La6Mg23Sb (Fm-3m): theory against experiment

Volume: calculated: r²SCAN 26.54 Å³/atom | expt.: 26.54 Å³/atom (298 K, diffraction)